Crystal & Space group & System & experimental value & Theory & Remark & Volume [Å³/atom] \\
\hline
NbSSe & R3m & - & - & PBE+D3(BJ) & - & 19.7 \\
S$_2$SeTeZn$_4$ & Cm & superlattice period 1 + 1 & - & DFT (PBEsol) & - & 22.1 \\
Zr2SSe3 & P3m1 & - & - & PBE+D3(BJ) & - & 23.7 \\
SSeW & P$\bar{6}$m2 & - & - & GFN1-xTB (tight binding) & - & 17.9 \\
Se$_2$Si & Ibam & - & volume = 28.28 Å³/atom (diffraction) & PBE+D3(BJ) & - & 26.8 \\
B$_3$Fe$_2$Pt & Cmcm & - & - & MACE-MPA-0 (machine-learned potential) & not the ground state; doubtful: it relaxed to a cell whose proportions differ from the given one's by over 8% & 9.0 \\
CsCl-type CsI & - & - & volume = 47.62 Å³/atom (diffraction) & DFT (PBEsol) & - & 45.9 \\
In2AlGaP2As2 & Pm & 3 + 3 superlattice & - & DFT (PBE) & - & 25.0 \\
Mg$_2$SSe & P4/mmm & superlattice period 3 + 3 & - & PET-OMAD-S (machine-learned potential) & - & 18.8 \\
Ge$_2$TiZr & Pmma & - & - & DFT (PBE) & - & 18.1 \\
AsIn$_4$P$_2$Sb & P$\bar{4}$m2 & superlattice period 2 + 2 & - & PBEsol+D3 & - & 28.1 \\
Co$_2$RhRu & P3m1 & - & - & PET-OMat-S (machine-learned potential) & - & 12.6 \\